Crystal	Symmetry	Case	Method	Remark	Result	experimental value
Sc2In3N5	R-3m	-	DFT (PBEsol)	-	V/N 12 Å3/atom	-
Ti4Si3Ge	P2/m	-0.5% biaxial strain parallel to (001)	DFT (PBE)	-	a-axis lattice constant 4.352 Å; length of lattice vector b 3.634 Å; c-axis lattice parameter 7.624 Å; crystal density 4.811 g cm⁻³; average nearest-neighbor distance 2.620 Å; minimum distance from Ge to its nearest neighbors 2.672 Å	-
lonsdaleite (C)	P63/mmc	-	GFN1-xTB (tight binding)	-	V/N 6 Å3/atom	volume 5.56 Å³/atom (diffraction)
PbSi5C3Ge3	P3m1	-	GFN1-xTB (tight binding)	without LO-TO splitting	maximum zone-center phonon frequency (no LO-TO splitting) 761 cm-1	-